## Fe2P-type Ni2P
PET-OMATPES (a learned potential that was trained on r²SCAN), at its own relaxed structure and not DFT's results
E_form: -0.48 eV/atom
lab value: formation enthalpy = -44.17 kcal/mol, or -0.6385 eV/atom (298 K)

## Ta2AlC MAX phase (P63/mmc)
HSE06+D3 results
length of lattice vector a: 3.045 Å
length of lattice vector c: 13.684 Å
lab value: a = 3.07, c = 13.8 Å (MAX phase)

## Eu3Sb4S9 (Pnma)
B3LYP results
remark: it relaxed far from the starting structure
computed energy gap: 1.10 eV

## ordered Mg0.75Cd0.25 (P63/mmc)
rev-vdW-DF2 results
longitudinal sound speed: 4.34 km s⁻¹
shear wave velocity: 2.35 km s⁻¹
T_Debye: 281 K
lab value: Debye temperature = 290 K

## M-type hexaferrite BaFe12O19, at the r2SCAN+U geometry
HSE06 results
computed energy gap: 2.69 eV

## rock-salt AgBr, at the r²SCAN equilibrium geometry
r²SCAN with independent particles and r²SCAN's gap, at 589 nm results
RI: 2.45
optical anisotropy Δn: 0.000
lab value: refractive index = 2.2 (infrared)

## CrB-type NiB
PBE results
length of lattice vector a: 2.950 Å
b: 7.366 Å
length of lattice vector c: 2.983 Å
lab value: a = 2.925, b = 7.396, c = 2.966 Å (diffraction, on the paper's own axes)

## ZrW2O8 (P213)
optB86b-vdW results
length of lattice vector a: 9.236 Å
lab value: a = 9.155 Å (302 K, diffraction)

## Ti2Ag (I4/mmm)
r²SCAN+D4 results
E_form: -0.04 eV/atom
lab value: formation enthalpy = -6.901 kJ/mol (powder, direct synthesis calorimetry)

## RbBi2 (Fd-3m)
r2SCAN results
E_form: -0.36 eV/atom

## Ni2HfGa (Fm-3m)
HSEsol results
V/N: 13.4 Å³ per atom
lab value: volume = 13.81 Å³/atom (diffraction)

## CsMnBr3 (P63/mmc)
vdW-DF2 results
elastic stiffness coefficient c33: 36.5 GPa
elastic stiffness coefficient c44: 2.9 GPa
elastic stiffness coefficient c66: 8.3 GPa
lab value: C33 = 39.3 GPa (single crystal, 298 K, ultrasonic phase comparison), C44 = 2.9 GPa (single crystal, 298 K, ultrasonic phase comparison)

## ScAu2 (I4/mmm)
r²SCAN+rVV10 results
V/N: 18.1 Å³ per atom

## Sr(OH)2 (Pnma)
HSE06 results
computed minimum vertical gap between the valence and conduction bands: 6.00 eV

## LiF (Fm-3m)
HSE06 results
isotropic shear modulus: 52.3 GPa
isotropic modulus of elasticity E: 127 GPa
isotropic transverse contraction ratio: 0.214
elastic stiffness coefficient c11: 123 GPa
elastic stiffness coefficient c12: 49.4 GPa
elastic stiffness coefficient c13: 49.4 GPa
lab value: shear modulus = 51.5 GPa (isotropic-solid value), Young's modulus = 110 GPa, Poisson's ratio = 0.216 (rock salt, 295 K, adiabatic, Hill average from single-crystal constants, ultrasonic pulse), C11 = 113.97 GPa (NaCl type, single crystal, 298 K), C12 = 42 GPa (rock-salt, single crystal, 293 K)

## monoclinic HfO2 (P21/c)
r²SCAN+D4 results
V/N: 11.5 Å³ per atom
lab value: volume = 11.53 Å³/atom (diffraction)

## ErPdBi (F-43m)
revTPSS results
V/N: 23.9 Å³ per atom

## 1T-SnSe2
HSE06 results
V/N: 29.9 Å³ per atom
lab value: volume = 25.73 Å³/atom (diffraction)

## sylvanite AgAuTe4
HSE06 results
V/N: 29.5 Å³ per atom
lab value: volume = 27.76 Å³/atom (diffraction)

## CeCoIn5 (P4/mmm)
HSE06 results
remark: in its own antiferromagnetic order
magnetization M: 0.00 Bohr magnetons per atom

## rock-salt VO (Fm-3m)
PBE0 results
μ_spin(V): 2.16 Bohr magnetons

## franklinite (ZnFe2O4)
r²SCAN+U, Reuss's bound at 300 K results
bulk elastic modulus: 178 GPa
lab value: bulk modulus = 180 GPa (franklinite, spinel, 298 K, isothermal, K' fixed at 4, high-pressure X-ray diffraction)

## TmAu3 (Pmmn)
r²SCAN+D3 results
V/N: 18.8 Å³ per atom
lab value: volume = 18.83 Å³/atom (diffraction)

## Lu2O3 (Ia-3)
PBE0 results
E_form: -3.69 eV/atom
lab value: formation enthalpy = -1878.2 kJ/mol (cubic, 298 K)